KO3Cl phase II / MACE-MPA-0 (machine-learned potential) (remark: doubtful: it relaxed to a cell whose proportions differ from the given one's by over 8%) / V/N 19 A^3/atom [expt.: KO3Cl (P21/m): volume 17.05 Å³/atom (diffraction)]
HfScN2 [P4/mmm, tetragonal] / DFT-r2SCAN / V/N 11 A^3/atom
Cs2IBr [P4/mmm] / DFT-PBE / V/N 47 A^3/atom
GeC7 [P-43m] / AM05 / V/N 7 A^3/atom
ordered Sn0.5Si0.5O2 [P2_1, monoclinic] / MACE-MPA-0+D3(BJ) (machine-learned potential) / V/N 15 A^3/atom
LaZnSbO [P4/nmm] / DFT-PBEsol / V/N 21 A^3/atom
CaCuP [P63/mmc] / PET-OMat-S (machine-learned potential) / V/N 19 A^3/atom
AgHgTeI [Pmma, orthorhombic] / PET-OMAD-S (machine-learned potential) / V/N 34 A^3/atom
Y2O3 [P-42_1c, tetragonal] / MACE-MPA-0 (machine-learned potential) / V/N 18 A^3/atom [expt.: Y2O3 (Ia-3): volume 14.81 Å³/atom (diffraction)]
Al3Pb [Pm-3m, cubic] / DFT-PBEsol / V/N 21 A^3/atom
Zr12Co2AlInSb2 [P-6, hexagonal] / DFT-PBEsol / V/N 20 A^3/atom
KAgBr2 [P-3m1, trigonal] / PW91 / V/N 31 A^3/atom
Fe6As2P [P-6, hexagonal] / DFT-PBE / V/N 12 A^3/atom
ZrLi [P4/nmm, tetragonal] / DFT-PBEsol / V/N 21 A^3/atom
CeB6 [Pm-3m, cubic] / DFT-PBEsol / V/N 10 A^3/atom [expt.: volume 10.12 Å³/atom (165 K, diffraction)]
CoPd3N [P4/mmm, tetragonal] / DFT-PBE / V/N 13 A^3/atom
Al3Sb2P [I-4m2, tetragonal] / DFT-PBE / V/N 27 A^3/atom
2H-AlP / DFT-r2SCAN / V/N 21 A^3/atom
ordered Cd0.6Hg0.4Te [I-4m2, tetragonal] / PET-MAD-S 1.6 (machine-learned potential) / V/N 35 A^3/atom
K2TaNbO6 [Fm-3m, cubic] / DFT-PBE / V/N 13 A^3/atom
ordered In0.5Al0.5N [R3m, rhombohedral] / DFT-PBE / V/N 13 A^3/atom
NiTi2 [Fm-3m] / DFT-PBEsol / V/N 16 A^3/atom [expt.: NiTi2 (Fd-3m): volume 15.11 Å³/atom (diffraction)]
CdZn2Te2Se [P3m1, trigonal] / Stillinger-Weber (force field) / V/N 28 A^3/atom
epsilon-Ti2N / PET-MAD-S 1.6 (machine-learned potential) / V/N 12 A^3/atom [expt.: volume 12.37 Å³/atom (diffraction)]